Computed values

Zn3Ti2N4 in Pmc21 was studied in r²SCAN, where its energy of formation equals -0.87 eV per atom.
Within r²SCAN, Fe2Ga2Ge3 in P-4m2 is found to have a largest atomic moment of 2.75 μB, a magnetisation of 0.40 T, a size of the spin polarisation at Fermi level of 24 % and a lead of parallel spins over the best other order of -5 meV per magnetic atom.
NiAlBO4 in Pnma was studied in HSE, where its computed least direct gap equals 5.59 eV, its density equals 4.45 g/cm³ and its energy above competing phases equals -12 meV/atom.
AgCdTeI in P3m1 was studied in r2SCAN+rVV10, where its net moment equals 0.00 μB per atom.
Cs3Tl2Sn4 in Immm was studied in HSE, where its computed least direct gap equals 1.32 eV and its computed band gap with spin-orbit coupling equals 1.20 eV.
Within r2SCAN+rVV10, selenious anhydride (SeO2) in Cmce (non-spin-polarized) is found to have a volume of 16.3 Å³ per atom. Experimentally, SeO2 (P42/mbc) has a volume of 14.65 Å³/atom (173 K, diffraction).
Within r²SCAN, Ti5Nb2Mn9Zn2 in C2 is found to have an energy of formation of -0.09 eV per atom.
Within r²SCAN, BaZnO in Cmcm is found to have an energy of formation of -1.83 eV per atom.